Calculated properties

Hf2ZrS3Se3 in P3m1, -0.75% biaxial strain in the (0001) plane by r2SCANh -> theoretical bandgap energy 0.87 eV
orthorhombic iron disulfide by LDA -> mean atomic volume 12.7 Å3/atom; vs experiment: volume 13.61 Å³/atom (diffraction)